DFT results

As measured, MnScO3 (hexagonal, P63cm) has an ordered moment of 4 μB (for Mn, 4.2 K, approximate). PBE gives MnScO3 (P21/c) a max. atomic moment of 3.02 μB, a saturation magnetic polarisation Js of 0.00 T and a ferromagnetic stabilization energy relative to the lowest competing magnetic order of -56 meV per magnetic atom.

Measurements on Cu2YBa2TlO7 (P4/mmm) find an ordered moment of 0.52 μB (for Cu, at a low temperature, by neutron scattering). r2SCAN predicts that 1212-type Cu2YBa2TlO7 has a max. atomic moment of 0.49 μB, a saturation magnetic polarisation Js of 0.00 T and a ferromagnetic stabilization energy relative to the lowest competing magnetic order of -56 meV per magnetic atom.

r2SCAN predicts that GaRuU (P-62m) has a max. atomic moment of 1.87 μB, a saturation magnetic polarisation Js of 0.43 T and a magnitude of the spin polarisation P at the Fermi energy of 5 %.

r2SCAN gives Mn2Ba3As2Te2 (I4/mmm) a max. atomic moment of 3.97 μB, a saturation magnetic polarisation Js of 0.00 T and a ferromagnetic stabilization energy relative to the lowest competing magnetic order of -430.8 meV per magnetic atom.